## SrVSb2 [I4/mmm], +0.5% biaxial strain in the (110) plane
GGA-PBEsol results
a: 4.190 Å
c: 23.81 Å
mass density: 6.071 g/cm^3
mean nearest-neighbour distance: 2.921 Å
shortest Sb–X distance (X in the first shell): 2.717 Å
longest Sb–neighbour distance in the first coordination sphere: 2.976 Å

## PbNdZnTaO6 [F-43m], at 5 GPa
GGA-PBE results
a: 7.983 Å
mass density: 9.056 g/cm^3
mean nearest-neighbour distance: 2.144 Å
shortest O–X distance (X in the first shell): 1.968 Å
longest O–neighbour distance in the first coordination sphere: 2.024 Å
ΔV/V0: -3.058 %

## WMo3N2 [C2/m], -2% biaxial strain in the (010) plane
r²SCAN results
a: 9.011 Å
lattice constant b: 4.298 Å
c: 8.235 Å
mass density: 11.70 g/cm^3
mean nearest-neighbour distance: 2.090 Å
shortest N–X distance (X in the first shell): 2.070 Å

## zirconium tin selenide ZrSnSe₄, freestanding sheet
GGA-PBEsol results
a: 3.708 Å
lattice constant b: 6.697 Å
mean nearest-neighbour distance: 2.685 Å
thickness excluding van der Waals radii: 3.199 Å

## Ca₃H₂I₄ [#139], P = 6 GPa
r²SCAN results
a: 8.352 Å
c: 7.929 Å
mass density: 3.782 g/cm^3
mean nearest-neighbour distance: 2.529 Å
shortest I–X distance (X in the first shell): 2.954 Å
longest I–neighbour distance in the first coordination sphere: 3.019 Å

## Sn7GeO8 [Cm]
rev-vdW-DF2 results
a: 5.091 Å
lattice constant b: 4.612 Å
c: 23.98 Å
mass density: 6.085 g/cm^3
mean nearest-neighbour distance: 2.122 Å
β (conventional cell): 90.72 degrees

## GeNi₂Si [#26], -1.5% strain applied along the [100] axis
GGA-PBEsol results
a: 3.336 Å
lattice constant b: 5.683 Å
c: 5.251 Å
mass density: 7.275 g/cm^3
mean nearest-neighbour distance: 2.292 Å
shortest Ge–X distance (X in the first shell): 2.316 Å

## C₄Si₃Ti [#156]
GGA-PBEsol results
a: 3.135 Å
c: 10.31 Å
mass density: 3.410 g/cm^3
mean nearest-neighbour distance: 1.901 Å

## intermetallic MnFeNi₂ [#47], under biaxial strain of -2% in the (100) plane
GGA-PBE results
a: 2.672 Å
lattice constant b: 3.363 Å
c: 5.151 Å
mass density: 8.186 g/cm^3
mean nearest-neighbour distance: 2.498 Å
shortest Mn–X distance (X in the first shell): 2.516 Å

## Mg3AsBi [Cmme], at 2 GPa
GGA-PBE results
a: 8.208 Å
lattice constant b: 9.849 Å
c: 6.425 Å
mass density: 4.563 g/cm^3
mean nearest-neighbour distance: 2.688 Å
shortest Bi–X distance (X in the first shell): 2.921 Å

## MoReS₂Te₂ [#187], P = 3 GPa
PBE+D3(BJ) results
a: 3.339 Å
c: 12.28 Å
mass density: 8.424 g/cm^3
mean nearest-neighbour distance: 2.541 Å
shortest S–X distance (X in the first shell): 2.396 Å
longest S–neighbour distance in the first coordination sphere: 2.396 Å

## chromium osmium oxide CrOsO₆ [#127], under biaxial strain of -0.5% in the (001) plane
r²SCAN results
a: 5.065 Å
c: 7.340 Å
mass density: 5.964 g/cm^3
mean nearest-neighbour distance: 1.827 Å
shortest O–X distance (X in the first shell): 1.813 Å
longest O–neighbour distance in the first coordination sphere: 1.864 Å

## Al₂AsB₂N₃ [#25], P = 8 GPa
rVV10 results
a: 3.006 Å
lattice constant b: 6.054 Å
c: 5.282 Å
mass density: 3.326 g/cm^3
mean nearest-neighbour distance: 1.681 Å
shortest As–X distance (X in the first shell): 1.907 Å

## SrLaFe2O6 [P4/mmm], spins ferromagnetic
GGA-PBEsol results
a: 3.802 Å
c: 7.620 Å
mass density: 6.544 g/cm^3
mean nearest-neighbour distance: 2.051 Å

## NbTi3O8 [C2/m]
GGA-PBEsol results
a: 9.312 Å
lattice constant b: 5.929 Å
c: 4.656 Å
mass density: 4.709 g/cm^3
mean nearest-neighbour distance: 1.967 Å
β (conventional cell): 90.43 degrees

## molybdenum nickel silicide MoNi₂Si₆ [#164], P = 5 GPa
GGA-PBE results
a: 3.718 Å
c: 10.37 Å
mass density: 5.107 g/cm^3
mean nearest-neighbour distance: 2.331 Å
average distance from the Ni site to its 8 nearest neighbors: 2.321 Å

## gadolinium chloride GdCl₃ [#176]
GGA-PBEsol results
a: 7.319 Å
c: 4.045 Å
mass density: 4.665 g/cm^3
mean nearest-neighbour distance: 2.790 Å
shortest Gd–X distance (X in the first shell): 2.790 Å
longest Gd–neighbour distance in the first coordination sphere: 2.897 Å
experimental value: a = 7.363, c = 4.105 Å (hexagonal), density = 4.52 g/cm³ (hexagonal, 273 K)

## As₂B₃P [#44]
r²SCAN results
a: 3.323 Å
lattice constant b: 9.968 Å
c: 4.701 Å
mass density: 4.547 g/cm^3
mean nearest-neighbour distance: 1.996 Å
shortest As–X distance (X in the first shell): 2.058 Å

## strontium nitride Sr₂N [#166], +1% strain applied along the [0001] axis
GGA-PBEsol results
a: 3.796 Å
c: 20.87 Å
mass density: 3.619 g/cm^3
mean nearest-neighbour distance: 2.583 Å
shortest N–X distance (X in the first shell): 2.583 Å
longest N–neighbour distance in the first coordination sphere: 2.583 Å
experimental value: unstrained Sr2N (R-3m): density = 3.547 g/cm³ (X-ray); unstrained Sr2N (anti-CdCl2 type, R-3m): a = 3.857, c = 20.696 Å (neutron powder diffraction)

## MgHf2O5 [Cmcm], +1% biaxial strain in the (010) plane
GGA-PBEsol results
a: 3.975 Å
lattice constant b: 10.18 Å
c: 10.46 Å
mass density: 7.242 g/cm^3
mean nearest-neighbour distance: 2.012 Å
shortest Hf–X distance (X in the first shell): 1.964 Å

## SSe₃Ti₂, freestanding sheet, +0.75% in-plane uniaxial strain perpendicular to the shortest lattice vector
DFT-LDA results
a: 3.388 Å
lattice constant b: 5.945 Å
mean nearest-neighbour distance: 2.444 Å
thickness excluding van der Waals radii: 3.123 Å
shortest Se–X distance (X in the first shell): 2.508 Å
longest Se–neighbour distance in the first coordination sphere: 2.532 Å

## SrCaTi2O6 [P4/mmm]
DFT-LDA results
a: 5.421 Å
c: 3.831 Å
mass density: 4.711 g/cm^3
mean nearest-neighbour distance: 2.074 Å

## HfO₄Si [#216]
GGA-PBEsol results
a: 8.200 Å
mass density: 3.259 g/cm^3
mean nearest-neighbour distance: 1.677 Å
shortest O–X distance (X in the first shell): 1.628 Å
longest O–neighbour distance in the first coordination sphere: 1.628 Å
experimental value: HfO4Si (phase not stated): density = 6.97 g/cm³

## AlH₂ScTe₂ [#25], P = 8 GPa
GGA-PBEsol results
a: 3.408 Å
lattice constant b: 3.863 Å
c: 6.729 Å
mass density: 6.169 g/cm^3
mean nearest-neighbour distance: 2.218 Å
shortest H–X distance (X in the first shell): 1.892 Å

## Ba2STe [R-3m]
r²SCAN results
a: 4.751 Å
c: 23.45 Å
mass density: 4.720 g/cm^3
mean nearest-neighbour distance: 3.319 Å
shortest S–X distance (X in the first shell): 3.268 Å
longest S–neighbour distance in the first coordination sphere: 3.268 Å

## tungsten nickel antimonide W₅Ni₄Sb₄ [#87]
GGA-PBE results
a: 9.982 Å
c: 4.365 Å

## AuC₂N₂Na [#148], P = 10 GPa
r²SCAN results
a: 5.802 Å
c: 25.18 Å
mass density: 5.538 g/cm^3
mean nearest-neighbour distance: 1.489 Å
shortest Na–X distance (X in the first shell): 2.304 Å
longest Na–neighbour distance in the first coordination sphere: 2.359 Å

## niobium molybdenum nitride Nb₅MoN₆ [#38]
GGA-PBE results
a: 5.563 Å
lattice constant b: 2.968 Å
c: 15.42 Å
mass density: 8.407 g/cm^3
mean nearest-neighbour distance: 2.195 Å
shortest Nb–X distance (X in the first shell): 2.192 Å

## TaW3 [Cmmm]
GGA-PBEsol results
a: 3.176 Å
lattice constant b: 4.505 Å
c: 8.982 Å
mass density: 18.93 g/cm^3
mean nearest-neighbour distance: 2.725 Å

## löllingite-type As₂Ru, P = 4 GPa
GGA-PBEsol results
a: 5.399 Å
lattice constant b: 6.131 Å
c: 2.937 Å
mass density: 8.572 g/cm^3
mean nearest-neighbour distance: 2.417 Å
shortest Ru–X distance (X in the first shell): 2.417 Å
experimental value: As2Ru (Pnnm): a = 5.428, b = 6.183, c = 2.969 Å (diffraction, on the paper's own axes); As2Ru (anduoite (marcasite type), Pnnm) at ambient pressure: density = 8.25 g/cm³

## intermetallic Ir₅CoAl₆ [#65], +1% strain applied along the [100] axis
GGA-PBE results
a: 4.284 Å
lattice constant b: 12.71 Å
c: 5.951 Å
mass density: 12.12 g/cm^3
mean nearest-neighbour distance: 2.561 Å
shortest Co–X distance (X in the first shell): 2.539 Å

## molybdenum sulfide MoS₃, freestanding sheet, uniaxially strained by -0.75% along a shortest lattice vector
GGA-PBE results
a: 4.398 Å
mean nearest-neighbour distance: 2.193 Å
shortest S–X distance (X in the first shell): 2.113 Å
longest S–neighbour distance in the first coordination sphere: 2.842 Å